Er3Pd8Sb4 [Fm-3m, No. 225] was studied in r2SCAN, where its mean atomic volume equals 18.8 A^3/atom.

Within r2SCAN, NiPdGe2 [Pmc21] is found to have a stiffness coefficient c44 of 98.2 GPa, a stiffness coefficient c55 of 89.1 GPa and a stiffness coefficient c66 of 71.6 GPa.

Mg5Ag6Ge [Immm, No. 71] was studied in r2SCAN, where its absorption cross section per particle volume (C_abs/V) for a small sphere immersed in water, 400 to 700 nm equals 12 μm²/μm³ and its absorption cross section per particle volume (C_abs/V) for a small sphere immersed in water, 700 to 1350 nm equals 3.3 μm²/μm³.

Within r2SCAN+rVV10, RbLiSnTe2 [C2/m, No. 12] is found to have a Bader volume averaged over Rb sites of 30.7 Å³, a Bader volume averaged over Li sites of 3.9 Å³, a Bader volume averaged over Sn sites of 32.1 Å³ and a Bader volume averaged over Te sites of 52.0 Å³.

Gd2Ir3Al9 [Cmcm] was studied in r2SCAN (remark: metallic, and in good metals electrons carry most of the heat), where its Pugh's ratio B/G equals 1.54, its longitudinal sound velocity equals 5.67 km s⁻¹, its shear wave velocity equals 3.34 km s⁻¹, its average sound velocity equals 3.71 km s⁻¹, its Debye temperature (ΘD) equals 432 K and its minimum lattice contribution to the thermal conductivity equals 1.1 W m-1 K-1.

orthorhombic NdCoO3 [Pnma, No. 62] was studied in r2SCAN+U, where its m*h,a equals 2.4 m_0, its m*h,b equals 3.7 m_0 and its hole mass parallel to the c-axis equals 6.6 m_0.

BaMnWO6 [P312, No. 149] was studied in r2SCAN+U, where its E above hull equals 32 meV per atom and its volumetric mass density equals 6.01 g/cm^3.

Sc2NiSi2 [P4/mbm, No. 127] was studied in r2SCAN, where its absolute value of eQV_zz/h at the nickel nucleus equals 25.4 MHz, its highest NQR transition frequency for Ni equals 12.7 MHz, its silicon electric field gradient (Vzz) equals -3.19 ×10²¹ V/m² and its (Vxx − Vyy)/Vzz at the Si site equals 0.55.

Within r2SCAN, NiPd3 [Pmm2, No. 25] is found to have a real relative permittivity (n² − k²) at 633 nm of -12 and an ε″(633 nm) of 20.

Within r2SCAN, Zr3Cu4P2 [P-62m, No. 189] is found to have a real relative permittivity (n² − k²) at 633 nm of 7.9 and an ε″(633 nm) of 20.

Tl2PaI2Br4 [C2/m] was studied in r2SCAN+rVV10, where its Js equals 0.035 T.

Within r2SCAN, Ca2Au2ZnIn3 [Cm, No. 8] is found to have a number of 5p electrons per indium atom in filled states of 2.7 and an In 5p-band center vs. EF (occupied states) of -2.74 eV.

azurite (Cu3(CO3)2(OH)2) was studied in r2SCAN, where its ΔHf equals -1.10 eV/atom. As measured, it has a formation enthalpy of -1632 kJ/mol, or -1.128 eV/atom (azurite, 298 K).

Within r2SCAN+rVV10, Ba2MgAsP [Cmc21] is found to have a computed minimum vertical gap between the valence and conduction bands of 1.50 eV.

Within r2SCAN, V2MoAu [P4/nmm, No. 129] is found to have a mean atomic volume of 14.9 A^3/atom.

Within r2SCAN+rVV10, Na2LaAcS4 [P2/m, No. 10] is found to have a mean atomic volume of 26.0 A^3/atom.

Within r2SCAN+U shifted to the HSE06 gap, V4O3F9 [P1, No. 1] is found to have a 589 nm refractive index along an indicatrix axis inclined at 43° to a of 1.87, a refractive index at 589 nm in a direction 44° from the b axis of 2.08 and a refractive index at 589 nm in a direction 46° from the b axis of 2.30.

Pd2InSb [P-6m2] was studied in r2SCAN, where its bulk elastic modulus equals 115 GPa.

C8H8N18O8 [P-1] was studied in r2SCAN+rVV10, where its mean atomic volume equals 9.8 A^3/atom. As measured, it has a volume of 10.31 Å³/atom (85 K, diffraction).

Within r2SCAN+U shifted to the HSE06 gap, stibivanite-2O (VSb2O5) is found to have a direct absorption onset at α = 1 μm⁻¹ of 3.73 eV, a computed onset–gap separation (E_onset − E_gap) of 0.11 eV, a direct absorption onset at α = 10 μm⁻¹ of 4.78 eV, a direct absorption coefficient at 589 nm of 0.00 per μm and an ideal PCE at 0.5 μm absorber thickness (direct transitions only) of 0.5 %.

Within r2SCAN, ZnIrTeO6 [P-31c] is found to have an n-type DOS effective mass of 11 m_0, an effective conduction band density of states (300 K) of 8.9e+20 cm^-3, a separation between the lowest conduction band and the next one of the same spin of 0.00 eV, a mh* of 2.8 m_0, a density-of-states mass md* for holes of 8.0 m_0 and a valence band effective density of states Nv at 300 K of 5.6e+20 cm^-3.

Within r2SCAN, Sr4Pd5As5 [Cmcm, No. 63] is found to have a worst-axis ρ0λ of 49.5 ×10⁻¹⁶ Ω m².

ordered Mg0.5Zn2.5Pt [Immm, No. 71] was studied in r2SCAN (remark: elastically unstable), where its volumetric mass density equals 9.51 g/cm^3.

Zr4PdC2 [Cmcm, No. 63] was studied in r2SCAN, where its shear elastic modulus equals 90.1 GPa, its Young's modulus E equals 229 GPa, its Poisson's ratio ν equals 0.27, its volumetric mass density equals 7.14 g/cm^3, its incompressibility K equals 168 GPa and its universal elastic anisotropy index equals 0.08.

C20H24F6N6O2Si [P-1] was studied in r2SCAN + spin-orbit coupling, where its spin-orbit-induced spin splitting in the valence band equals 0.00 meV, its valence-band spin-splitting coefficient α equals 0.00 eV Å, its conduction-band spin splitting equals 0.00 meV and its CB spin-splitting coefficient α equals 0.00 eV Å.

Within r2SCAN, Ti5Ta [Cm, No. 8] is found to have a worst-axis ρ0λ of 22.0 ×10⁻¹⁶ Ω m².

Within r2SCAN+rVV10, C7H4Cl2O [P21/c] is found to have a number of 2p electrons per carbon atom in filled states of 2.7, a mean energy of the filled carbon 2p states measured from the valence band edge of -4.84 eV, a number of 1s electrons per hydrogen atom in filled states of 0.7, a mean energy of the filled hydrogen 1s states measured from the valence band edge of -5.68 eV, a number of 2p electrons per oxygen atom in filled states of 4.6 and a mean energy of the filled oxygen 2p states measured from the valence band edge of -3.35 eV.

Within r2SCAN+rVV10, C12H14Cl4CuF2N2 [P21/c] is found to have a stiffness coefficient c44 of 9.4 GPa, a stiffness coefficient c55 of 7.2 GPa, a stiffness coefficient c66 of 6.7 GPa, a stiffness coefficient c15 of 3.7 GPa, a stiffness coefficient c25 of 1.2 GPa and a stiffness coefficient c35 of 1.6 GPa.

Mg8ZnIn5 [I-4, No. 82] was studied in r2SCAN, where its ΔHf equals -0.05 eV/atom.

Within r2SCAN, La2NbPt3Ge4 [P-4m2, No. 115] is found to have a bandgap calculated with spin–orbit coupling (SOC) of 0.00 eV.

Within r2SCAN+rVV10, K2PuBr4Cl2 [C2/m, No. 12] is found to have a me* at 2° from c of 8.4 m_0 and an electron effective mass along b of 48 m_0.

Rb3Tl3PbO8 [R-3m, No. 166] was studied in r2SCAN, where its CBM effective mass equals 0.36 m_0.